Simulation summary

1. IrSn4 (space group Ccce), (001) surface, 9.5 Å film: r2SCAN+SOC (remark: doubtful) density of states within about 0.2 eV of the Fermi energy 0.591 states/eV per atom
2. MgGeO3 (space group C2/m), neutral antisite germanium on the magnesium sublattice, cell size N_atoms = 30: HSE06@PBE calculated largest gap near EF 2.133 eV, calculated E_gap (HOMO-LUMO) 1.956 eV; vs experiment: undoped MgGeO3 (Pbca): optical gap = 5.68 eV (polycrystal, 295 K, diffuse reflectance)
3. WSnSe4 (space group Imma): DFT-r2SCAN E_form -0.34 eV/atom
4. Heusler LaCu2In, neutral antisite indium on the lanthanum sublattice, cell size N_atoms = 32: DFT-r2SCAN density of states within about 0.4 eV of the Fermi energy 0.411 states/eV per atom
5. hcp Ni, (0001) face, 6.1 Å slab: DFT-PBE surface energy per unit area 1.85 J/m²; vs experiment: Ni (Fm-3m): mean surface energy = 2.385 J/m² (high temperature, printed temperature unit doubtful)
6. LaYGeI2 (space group R3m): revPBE (remark: doubtful: the gap is so narrow that the bands may be inverted) directionally averaged hole effective mass (harmonic mean) 0.611 m_e
7. NiW, (110) surface slab, t ≈ 9 Å, outermost W atoms replaced with Pt: DFT-PBEsol electron work function 5.07 eV
8. NaLaZr2O6 (space group Imm2): DFT-PBEsol electron band mass 1.09 m_e